First-principles data

formula  space group  system  experiment  theory  remark  mean atomic volume [A^3/atom]
cubic CoFe  Pm3̄m  [111] axis strained uniaxially by -2%  unstrained CoFe (Pm-3m): volume 11.66 Å³/atom (diffraction)  PET-OMat-S (machine-learned potential)  -  11.3
tetragonal Ca₄NSbBr₂  I4̄m2  pressure: 3 GPa  -  PET-OMAD-S (machine-learned potential)  -  24.1
InAlPSb  P3m1  -  -  DFT-PBE  -  28.4
cubic lanthanum hexaboride  Pm3̄m  -  volume 10.26 Å³/atom (diffraction)  DFT (LDA)  -  9.9
tetragonal YNi₂Si₂  I4/mmm  -  volume 14.97 Å³/atom (diffraction)  PET-MAD-S 1.6 (machine-learned potential)  -  14.8
SnSeTe  P3m1  -  -  PBE+D3(BJ)  -  27.4
monoclinic aluminium niobate  -  (100) plane strained biaxially by +1.5%  -  DFT-PBE  -  12.3
t-hafnia  -  [100] axis strained uniaxially by -1.5%  unstrained HfO2 (P21/c): volume 11.53 Å³/atom (diffraction)  DFT-PBE  -  11.4
rhombohedral Hf₄VCN₄  R3m  -  -  SevenNet-l3i5 (machine-learned potential)  -  11.3
tetragonal gallium niobate  P4̄m2  -  GaNbO4 (C2): volume 12.59 Å³/atom (diffraction)  optB88-vdW  -  10.6
trigonal In₃GaTe₄  P3m1  -  -  PBE+D3(BJ)  -  33.7
hcp Fe  P63/mmc  -1.5% uniaxial strain along [11-20]  unstrained Fe (Im-3m): volume 11.73 Å³/atom (diffraction)  EAM (force field)  -  12.3
WMoO6  P21/m  +1% biaxial strain in the (001) plane  -  rVV10  -  12.9
tetragonal PbRuO₂Se  P4/mmm  pressure: 15 GPa  -  DFT-PBE  -  14.9
tetragonal CdSeMoO₆  P4̄2₁m  -  -  rev-vdW-DF2  -  13.6
monoclinic Li₇Mn₄CoO₁₂  C2  (001) plane strained biaxially by +1%  -  PET-OMat-S (machine-learned potential)  not the ground state  9.0